Calculated properties

Q: What does HSEsol give for Au2InBi [P4/mmm, No. 123] (-2.25% strain along [100], no Poisson relaxation)?
A: The calculated band gap is 0.00 eV.

Q: What does PBEsol give for wurtzite GaAs [P6_3mc, No. 186] (biaxial ε∥ = +1.5%, (11-20) plane)?
A: The volume is 23.2 Å^3/atom.
As measured, unstrained GaAs (F-43m) has a volume of 22.59 Å³/atom (diffraction).

Q: What does r2SCAN give for La5As4Bi [I4/mmm, No. 139] (-3% axial strain in the [110] direction)?
A: The electronic DOS in a window of about ±0.2 eV centered on the Fermi energy is 0.058 states/eV per atom, the energy relative to the unstrained structure is 14.18 meV per atom and the uniaxial stress (tension positive) is -5.129 GPa.

Q: What does r2SCAN give for In4GaN5 [I-4m2]?
A: The lattice constant a is 3.459 angstrom, the length of lattice vector c is 24.63 angstrom, the density is 6.752 g/cc and the average nearest-neighbor distance is 2.109 angstrom.

Task: estimate the HSE06 result for MnGa2Al6 [P-62m].
Answer: lowest optical phonon frequency at Γ (imaginary shown as negative) 84.80 cm⁻¹

Task: estimate the HSE06 result for InAl3P2SbAs [Cm] (+1% biaxial strain in the (100) plane).
Answer: volume 24.6 Å^3/atom

Task: estimate the PBEsol result for Ni3Bi [I4/mmm, No. 139].
Answer: elastic modulus C13 140.9 GPa, elastic modulus C33 193.5 GPa, elastic modulus C44 40.32 GPa, ν (Hill average) 0.388, polycrystalline longitudinal sound velocity 4.229 km s⁻¹ and aggregate shear-wave velocity VS 1.812 km s⁻¹

Q: What does LAK give for MnCo7 [Fm-3m, No. 225] (biaxial ε∥ = +2%, (001) plane)?
A: The net magnetic moment μ is 1.99 μB/atom.